According to PW91, Fe2NiPt (Pmmm, orthorhombic) has a net magnetization of 1.60 Bohr magnetons per atom.
According to DFT (PBE), BaCaLuAsO6 (P42/mmc) (+1% biaxial strain in the (001) plane) has an out-of-plane strain ε_⊥ for the (001) orientation of -0.557 %.
At the DFT-LDA level, Ge2CO2 (I-4m2) shows a cell volume per atom of 11.4 Å3/atom.
According to PET-OMAD-S (machine-learned potential), NbO3Pb (Pm-3m, cubic) has a K_0 of 177 GPa.
At the TPSS level, antifluorite diberyllium carbide (uniaxially strained by -1.5% along [111]) shows an electron effective mass m* of 0.29 m_e.
According to DFT (PBEsol), ordered Sn0.5Ge1.5SiN4 (Imm2, orthorhombic) has an electron effective mass m* of 0.25 m_e.
At the DFT (PBE) level, As2CaCd2 (P-3m1, trigonal) (+3% biaxial strain parallel to (0001)) shows a lattice constant a of 4.585 Å, a c-axis lattice parameter of 7.081 Å, a ρ of 5.342 g/cm^3, a mean nearest-neighbor separation of 2.863 Å, a shortest Ca–neighbor distance in the first coordination shell of 3.127 Å and a maximum first-shell Ca–neighbour separation r_max of 3.127 Å. When unstrained As2CaCd2 (CaAl2Si2 type, P-3m1) is measured, the density is 5.74 g/cm³ (X-ray density, X-ray diffraction). When unstrained As2CaCd2 (P-3m1) is measured, a = 4.391, c = 7.184 Å.
At the DFT (PBE) level, NbSiCSn (Pmm2) shows a cell volume per atom of 17.4 Å3/atom.
According to r2SCAN+D3(BJ), GeP2Pb (P3m1, trigonal) (-1.2% biaxial strain parallel to (0001)) has a cell volume per atom of 26.6 Å3/atom.
At the EAM (force field) level, CoPtNi (Imm2) (+0.75% uniaxial strain along [100]) shows an elastic strain energy of 0.329 meV/atom and a uniaxial stress (tension positive) of 1.140 GPa.
At the GLLB-SC level, ordered Sn1.5GeSi0.5N4 (Pm, monoclinic) shows a calculated direct band gap of 2.382 eV.
According to PET-OMAD-S (machine-learned potential), C2TaW (R-3m, rhombohedral) has a cell volume per atom of 10.6 Å3/atom.
At the PW91 level, zinc-blende GaP (F-43m) (+1% uniaxial strain along [110]) shows a harmonic average of the effective mass of holes over crystal directions of 0.218 m_e. In experiments on unstrained GaP (cubic, F-43m), the hole mass is 0.6 m_e.
According to rVV10, ordered Ga0.5Al0.5BSb2 (Pmm2, orthorhombic) has a frequency of the lowest Γ-point optical mode (negative values denote imaginary frequencies) of -228.9 1/cm.
At the PET-OMat-S (machine-learned potential) level, Mo2O9W (P-3m1, trigonal) (pressure: 5 GPa) shows a cell volume per atom of 13.7 Å3/atom.
At the DFT (PBE) level, Al3N4Y (P3m1, trigonal) shows a calculated direct band gap of 2.647 eV.